[DFT (PBE)] SrZrO3 in P4mm, at 9 GPa: V/N = 13.8 A^3/atom [experimental value: SrZrO3 (Pnma) at ambient pressure: volume = 13.79 Å³/atom (diffraction)]
[vdW-DF-cx] WPtS4 in P2/m, pressurized to 1.5 GPa: density of states within about 0.2 eV of the Fermi energy = 0.478 states/eV per atom
[PET-OMat-S (machine-learned potential)] Ga2AlAs2Sb in P3m1, +1% uniaxial strain along [11-20]: energy relative to the unstrained structure = 0.620 meV/atom, uniaxial stress (+ tensile, − compressive) = 0.805 GPa
[PBE+D3(BJ)] Fe2PBr in P4mm, in the ferromagnetic phase: net magnetization = 1.10 μB/atom